Computed values

crystal; symmetry; system; functional; remark; result; observed
B2 AlCo; Pm3̄m; -; r²SCAN; -; "DOS near EF (about ±0.2 eV) 0.372 states/eV per atom; mean Fermi speed 2.972 10⁵ m/s"; -
VWO5; Pmma; -; PBE; doubtful; "DOS near EF (about ±0.4 eV) 0.313 states/eV per atom; spin polarisation of the electronic states near the Fermi level 69.98 %"; -
AuFe₃; Pm3̄m; -; PBEsol; -; volume 12.8 A^3/atom; -
SnPbBr4; P2/m; -; PBE+rVV10L; -; average electron effective mass 0.39 mₑ; -
Si₃GeN₄SeO; P1; -1.5% biaxial strain in the (100) plane; r²SCAN; -; "largest Se–ligand distance in the first coordination shell 2.264 Å; ε⊥ (normal to the (100) plane) 0.518 %"; -
ordered InP₀.₂₅Sb₀.₇₅; Pmm2; -; PBEsol; without LO-TO splitting; maximum zone-center phonon frequency (no LO-TO splitting) 289 cm-1; -
ordered Ga₀.₅Al₀.₅N; P3m1; +1.6% biaxial strain in the (0001) plane; PBEsol; -; computed band gap Eg 2.51 eV; -
PdSe₂; Pa3̄; -3% uniaxial strain along [111], other dimensions held; PBEsol; -; "DOS near EF (about ±0.4 eV) 0.553 states/eV per atom; strain energy 7.230 meV/atom; uniaxial stress (tension positive) -4.182 GPa"; -
ZnO; P4/mmm; -1% biaxial strain in the (001) plane; LDA+U; -; "strain energy 6.169 meV/atom; ⟨σ∥⟩ (tension positive) -6.241 GPa"; -
Ga₂InP₃; Cm; +0.75% uniaxial strain along [100]; PBEsol; -; "hole eff. mass (directional harmonic avg.) 0.230 mₑ; strain energy 0.390 meV/atom; uniaxial stress (tension positive) 0.843 GPa"; -
fluorite-type CoSi₂; Fm3̄m; -; PBEsol; -; "DOS near EF (about ±0.2 eV) 0.343 states/eV per atom; mean Fermi speed 7.486 10⁵ m/s"; -
C15 Al₂Ca; -; -; PBEsol; doubtful: it includes the strain energy of another functional's geometry; ΔEf -0.34 eV per atom; formation enthalpy -100 kJ/mol
AlCuTa₂; Pmmm; -; PET-OMat-S (machine-learned potential); -; lowest ω_opt(Γ) (< 0 if imaginary) 66.77 cm-1; -
Cs2ZrBr3I3; R3m; +3% biaxial strain in the (0001) plane; HSE06@PBE; -; computed minimum direct band gap 3.417 eV; -
BP; Fmm2; -; AM05; doubtful: it includes the strain energy of another functional's geometry; ΔEf 0.04 eV per atom; BP (phase not stated): formation enthalpy -27.6 kcal/mol (298 K, crystalline, fluorine bomb calorimetry)
CoAl2; P-3m1; spins ferromagnetic; LDA; -; volume 13.0 A^3/atom; -
ordered W₀.₇₅Mo₀.₂₅Ge₀.₇₅Si₁.₂₅; Cm; -1.6% uniaxial strain along [001]; PBE; -; volume 14.2 A^3/atom; -
ScKO₂; R3̄m; -0.8% biaxial strain in the (0001) plane; MACE-MPA-0 (machine-learned potential); -; "strain energy 1.611 meV/atom; ⟨σ∥⟩ (tension positive) -2.303 GPa"; -
MoKCsF₆; F4̄3m; -; PW91; -; magnetic moment 0.22 μB/atom; -
ordered W₀.₅Mo₀.₅S₂; C2/m; at 1.5 GPa; HSEsol; -; computed minimum direct band gap 2.057 eV; W0.5Mo0.5S2 (alloy, 2H, P63/mmc) at ambient pressure: smallest direct gap 1.94 eV (80 K, reflectance spectroscopy)
InGaAsBi; Pmm2; -; PET-OMAD-S (machine-learned potential); -; volume 29.8 A^3/atom; -
ScGe₂SbS₅; P3m1; -; rVV10; -; ΔEf -0.83 eV per atom; -
ordered Sc₀.₆Al₀.₄N; R3̄m; -4.5% biaxial strain in the (0001) plane; AM05; -; volume 9.3 A^3/atom; -
ordered Si₂.₅Ge₀.₅N₄; Cc; -; WC; -; average electron effective mass 0.69 mₑ; -